Computed values

L10 NiFe in P4/mmm by r²SCAN => DOS near E_F (about ±0.4 eV) 0.557 states/eV per atom, degree of spin polarisation around E_F -55.40 %, largest local spin magnetic moment μ_spin 2.902 μ_B [observed: Fe0.5Ni0.5 (alloy, Fm-3m): ordered moment = 2.6 μB (for Fe, neutron diffraction and magnetometry)]
ordered In0.75Ga0.25Te in I-42m, #121, Ge atom occupying a Ga lattice site (Ge_Ga), on 1 of 4 sublattice sites by r²SCAN => lattice constant a 8.556 Å, unit-cell parameter c 7.034 Å, average nearest-neighbor distance at the 4-coordinate dopant site 2.737 Å, relative change in volume per atom -0.058 %
SrNiO2 in Cmcm by rigid-ion Morse (force field) (remark: doubtful: it relaxed to a cell whose proportions differ from the given one's by over 8%) => mean atomic volume 14.7 Å^3/atom [observed: volume = 14.34 Å³/atom (diffraction)]
AuAg in R-3m, #166, (11-20) slab, film 5.8 angstroms in thickness by PBEsol => work function 4.64 eV